Computed values

Formula & Space group & Case & Functional & Calculated widest gap near the Fermi level [eV] & Calculated gap between filled and empty levels [eV] & lab value \\
\hline
Sc2Ge2Te5 & P-3m1 & - & LDA & 0.489 & 0.489 & - \\
ordered In$_{0.5}$Al$_{0.5}$P & P3m1, trigonal & neutral In vacancy defect, supercell size: 36 atoms & PBE & 1.364 & 0.000 & In0.5Al0.5P (zincblende random alloy, F-43m): smallest direct gap = 2.6 eV (film, low-temperature optical absorption) \\